Computed values

crystal; space group; system; functional; remark; result; measured
Ca3NSb; Pm-3m; on the lattice of Ca3NBi; MACE-MPA-0 (machine-learned potential); -; compression modulus 52 GPa; -
MoVNa₂O₄; C2/m; under biaxial strain of +3% in the (010) plane, other dimensions fixed; GGA-PBEsol; doubtful; total magnetic moment per atom 0.10 μB per atom; -
InGa₂BAs₄; Pm; -; PET-OMAD-S (machine-learned potential); without LO-TO splitting; highest phonon wavenumber at q = 0 (without LO–TO splitting) 580 cm-1; -
Zn₂Cd₂S₃Se; Pmm2; -; PET-MAD-S 1.6+D3(BJ) (machine-learned potential); -; lowest zone-center optical phonon frequency (negative if imaginary) 38.43 cm-1; -
K₃As (potassium arsenide); Fm3̄m; biaxial ε∥ = +2%, (110) plane; GW (G0W0 from PBEsol); -; calculated VBM–CBM gap 1.12 eV; -
Cr₂Se₃ (chromium(III) selenide); R3̄; -; SCAN; -; total magnetic moment per atom 0.00 μB per atom; -
VTaO₅; P2/m; external pressure of 15 GPa; BLYP; -; me* 0.90 mₑ; -
Ta₃LaO₉; C2/m; [001] axis strained uniaxially by -0.8%; SevenNet-0 (machine-learned potential); -; volume per atom 14.4 Å3/atom; unstrained Ta3LaO9 (Pnma): volume 12.11 Å³/atom (diffraction)
InB₃N₄; R3m; external pressure of 3 GPa; GGA-PBE; -; "lattice parameter a 2.780 Å; length of lattice vector c 28.63 Å; crystal density 5.285 g/cc; mean nearest-neighbour (NN) spacing 1.596 Å"; -
zinc-blende AlP; F-43m; +1.5% shear strain between [110] and [001]; PBE+D3; doubtful: it includes the strain energy of another functional's geometry; strain energy Es 0.913 meV atom⁻¹; -
TiNbO4; P-4m2; -; GGA-PBE; -; formation enthalpy -2.67 eV/atom; -
ZrS₂ (zirconium disulfide); -; nanosheet, -1.5% equibiaxial in-plane strain; HSEsol; -; calculated lowest direct bandgap 2.536 eV; -
In3GaS6; R3; -; GGA-PBEsol; -; formation enthalpy -0.59 eV/atom; -
Ti₂ZrSr₃O₉; P3̄m1; -; HSE; -; calculated lowest direct bandgap 3.979 eV; -
ZnBaSbF; P4/nmm; -; GGA-PBE; -; compression modulus 41 GPa; -
In3Al3N2Sb4; P3m1; -; GGA-PBEsol; -; volume per atom 24.8 Å3/atom; -
ZnPbSSe; P4/mmm; -; GGA-PBEsol; -; lowest zone-center optical phonon frequency (negative if imaginary) -129.2 cm-1; -
HfN (hafnium nitride); P6₃/mmc; biaxial ε∥ = -2%, (0001) plane; PET-MAD-S 1.6 (machine-learned potential); -; volume per atom 11.1 Å3/atom; unstrained HfN (Fm-3m): volume 11.53 Å³/atom (diffraction)
ordered Hf₀.₅Ti₀.₅N; P6̄m2; -; r²SCAN; doubtful; average Fermi velocity 4.207 10⁵ m/s; -
MnTe (manganese telluride); P6₃/mmc; -; GGA-PBE; not the ground state; total magnetic moment per atom 2.07 μB per atom; -
ScAuO₂; R3̄m; -; GGA-PBE; -; volume per atom 14.2 Å3/atom; -
HfGeSi2O8; Immm; -; GGA-PBEsol; -; me* 0.37 mₑ; -
CoNiAl2; P21; -1% uniaxial strain along [100]; PET-OMat-S (machine-learned potential); -; "strain energy Es 0.821 meV atom⁻¹; σ (uniaxial, tension positive) -2.167 GPa"; -
GeSn₂C₃; P3m1; external pressure of 6 GPa; r²SCAN; -; density of states N(E) averaged over approximately EF ± 0.2 eV 0.237 states/eV per atom; -